Calculated properties

We ran r2SCAN on Y$_{3}$GaTe$_{2}$ (C2/m, no. 12) and found that its shear modulus is 35 GPa and its Young's modulus is 88 GPa. When CoTeO$_{4}$ (P2$_{1}$/c, no. 14) is calculated with r2SCAN, the formation energy is -1.14 eV/atom. When Pm$_{5}$Cu$_{6}$ (Cmmm, no. 65) is calculated with r2SCAN, the formation energy is -0.19 eV/atom. When O'3-NaNiO$_{2}$ (C2/m, no. 12) is calculated with r2SCAN, under hydrostatic pressure, the bulk modulus under hydrostatic pressure is 127 GPa. We ran r2SCAN on LaY2Pt (Pnma) and found that its calculated band gap is 0.00 eV. When scheelite-type SrMoO$_{4}$ is calculated with r2SCAN+U, the formation energy is -2.68 eV/atom. In experiments on SrMoO4 (I41/a), the formation enthalpy is -1561.1 kJ/mol (298 K). When LiCa$_{4}$B$_{3}$N$_{6}$ (Im$\bar{3}$m, no. 229) is calculated with r2SCAN, the volume is 12.7 Å³/atom. When LiCa4B3N6 (Im-3m) is measured, the volume is 12.86 Å³/atom (diffraction). We ran r2SCAN+rVV10 on AgPd$_{2}$Se$_{3}$ (P$\bar{3}$m1, no. 164) and found that its net magnetic moment is 0.00 μB/atom.